Simulation summary

Compound, Space group, Case, Method, Remark, Result, lab value
KO4I, F-43m, -, PBE, -, lowest zone-centre optic mode frequency (negative when imaginary) -109.2 cm⁻¹, -
Ta4ZrCN4, R3m, under 7.5 GPa, r2SCAN, -, density of states N(E) averaged over approximately EF ± 0.2 eV 0.376 states/eV per atom, -
Au3Ag3Sn2, Pmm2, -, PBEsol+D3(BJ), -, calculated energy gap 0.0 eV, -
ordered InP0.5As0.5, P3m1, -, GW (G0W0@PBE), -, calculated energy gap 0.6 eV, -
Li2MgSb2O7, I4/mmm, under 3 GPa, PBE, doubtful, harmonic mean of the directional hole effective masses 2.132 m_0, -
InGa3Te2Se2, P3m1, -1.6% biaxial strain in the (0001) plane, SevenNet-0+D3(BJ) (machine-learned potential), -, "E(ε) − E(0) 3.364 meV/atom; average in-plane normal stress (+ tensile, − compressive) -1.228 GPa", -
Sn2STe, P4/mmm, -, r2SCAN, -, atomic volume 29 Å3/atom, -
Y2NiTiO6, P4/mmm, -, MACE-MPA-0 (machine-learned potential), not the ground state, atomic volume 12 Å3/atom, -
CdCl2, R-3m, -0.75% uniaxial strain along [1-100], PBE+D3(BJ), -, lowest zone-centre optic mode frequency (negative when imaginary) 126.0 cm⁻¹, -
YSc2InN4, Cm, -, PBEsol, -, unit cell dimension a 21.22 Å; lattice parameter b 3.283 Å; lattice parameter c 5.691 Å; D_calc 5.883 g/cm^3; mean nearest-neighbour distance 2.273 Å; interaxial angle β in the conventional cell 95.14 degrees, -
AgCu5I6, Pm, +0.75% uniaxial deformation along [010], HSE06+D3(BJ), -, calculated energy gap 2.5 eV, -
Cs2LiBiBr6, Fm-3m, "uniaxial ε_[111] = +1%, ε⊥ = 0", GLLB-SC, -, calculated energy gap 4.8 eV, -
Ba2InPO6, P4/mmm, -, PET-OMAD-S (machine-learned potential), -, lowest zone-centre optic mode frequency (negative when imaginary) -616.6 cm⁻¹, -
Ta2NbN3, Cm, -, MS2, -, density of states N(E) averaged over approximately EF ± 0.2 eV 0.036 states/eV per atom, -
Sr2ZrSnO6, I4/m, -, PBE, -, electron effective mass m* 0.49 m_0, -
antifluorite dimagnesium stannide, -, under 4.5 GPa, SCAN, -, atomic volume 24 Å3/atom, Mg2Sn (Fm-3m) at ambient pressure: volume 25.73 Å³/atom (diffraction)